{"formula": "CrB-type NiB", "case": "-1.2% equibiaxial strain in (100)", "xc": "DFT-PBEsol", "volume [Å³/atom]": 8, "lab value": "unstrained NiB (Cmcm): volume = 8.02 Å³/atom (diffraction)"}
{"formula": "face-centered cubic Pd", "case": "+2.25% (001) biaxial strain, out-of-plane dimension fixed", "xc": "DFT (LDA)", "density of states within about 0.2 eV of the Fermi level [states/eV per atom]": 2.240, "mean Fermi velocity [10⁵ m/s]": 2.823, "Drude plasma energy (mean over directions) [eV]": 7.167, "Drude plasma energy (in the basal plane) [eV]": 7.157, "Drude plasma energy (along c) [eV]": 7.185, "resistivity times mean free path, ρλ (mean over directions) [10⁻¹⁶ Ω m²]": 4.145, "lab value": "unstrained Pd (Fm-3m): plasma energy = 6.5 eV (crystalline, Drude fit), plasma energy = 5.46 eV (Drude fit by eye to infrared optical constants), plasma energy = 5.5 eV"}